First-principles data

Q: What does r2SCAN give for MoRu3 [P-6m2]?
A: The ρ is 11.82 g/cm³, the energy relative to competing phases is 108 meV/atom, the crystal binding energy relative to isolated atoms is 6.07 eV per atom and the total DOS at the Fermi energy is 0.97 per eV per atom.

Q: What does AMSET (on r2SCAN's bands) give for ZrSnO3 [R-3]?
A: The μ_n in the cell is 20.5 cm²/(V s) and the hole mobility μ_p in the solar cell is 78.0 cm²/(V s).

Q: What does r2SCAN+rVV10 give for Ga₂SiSe [I-42d]?
A: The first-step O₂ uptake by mass is 13.0 %.

Q: What does r2SCAN give for Pd4Al3Ge [R3]?
A: The atomic volume is 14.6 Å^3/atom.

Q: What does r2SCAN+U give for AgFe(SeO₄)₂ [C2/m]?
A: The ρ is 4.53 g/cm³ and the energy relative to competing phases is -2 meV/atom.

Task: estimate the r2SCAN+U result for Bi₂CoMnO₆ [C2/c].
Answer: formation energy from the elements -1.51 eV per atom

Q: What does r2SCAN give for InNbS₂ [P-6m2]?
A: The formation energy from the elements is -1.05 eV per atom.

Q: What does r2SCAN give for the (21-30) surface of Ta2AuAl3 [P63/mmc]?
A: The γ_surf is 2.01 J m-2.

Task: estimate the r2SCAN result for alpha-LiAlH4 [P21/c].
Answer: incompressibility 15 GPa

Task: estimate the r2SCAN result for Sr₃As₁₄ [P2₁/c].
Answer: net magnetic moment μ 0.00 μB/atom

Q: What does r2SCAN give for Li₂CdSiS₄ [Pmn2₁]?
A: The shear modulus of elasticity is 19 GPa and the Young modulus is 50 GPa.

Task: estimate the HSE06 result for Hg₂CdTe₂Se [Imm2].
Answer: computed energy band gap 0.31 eV

Task: estimate the r2SCAN result for the (11-2) surface of HfTi₅N₄ [C2/m].
Answer: E_vac − E_F 3.21 eV

Q: What does r2SCAN+rVV10 give for Heusler Co₂NbGa?
A: The formation energy from the elements is -0.35 eV per atom.

Task: estimate the r2SCAN result for SrCaO₂ [P4/mmm].
Answer: ρ 4.26 g/cm³, energy relative to competing phases 55 meV/atom and crystal binding energy relative to isolated atoms 5.43 eV per atom

Task: estimate the r2SCAN result for cubic Laves phase LaAl2 [Fd-3m].
Answer: atomic volume 22.4 Å^3/atom

Q: What does AFQMC on cohesion (against r2SCAN) give for AlSb [F-43m]?
A: The auxiliary-field quantum Monte Carlo correction to the cohesive energy is 0.15 eV per atom.

Task: estimate the r2SCAN, with a core hole result for Ba2HgTeO6 [C2/m] (element: O).
Answer: mean E_B(O 1s) with the core hole included 528.09 eV and maximum O 1s BE difference between sites 0.28 eV

Measurements on TlBiSe2 (R-3m) find a bulk modulus of 35.1 GPa (powder, equation of state under pressure).
Task: estimate the r2SCAN+rVV10 result for TlBiSe₂ [R-3m].
Answer: incompressibility 43 GPa

Task: estimate the r2SCAN+rVV10 result for MnGe2Se4 [R-3m].
Answer: ρ 5.62 g/cm³, energy relative to competing phases 32 meV/atom, crystal binding energy relative to isolated atoms 3.63 eV per atom and total DOS at the Fermi energy 0.26 per eV per atom

Task: estimate the the RPA on the bulk modulus (on r2SCAN's orbitals) result for Hf3ZrC2 [R-3m].
Answer: B_0 (RPA) 147 GPa

Task: estimate the diffusion Monte Carlo on cohesion (with LDA's fixed nodes) result for K₃B₆O₁₀Br [R3m].
Answer: DMC cohesive energy 5.98 eV per atom

Task: estimate the r2SCAN+rVV10 result for the (1-10) surface of RuSi₄P₄ [P1] (remark: may be polar).
Answer: γ_surf 1.66 J m-2

Task: estimate the r2SCAN result for La₂Mn₂O₃Se₂ [I4/mmm].
Answer: formation energy from the elements -2.54 eV per atom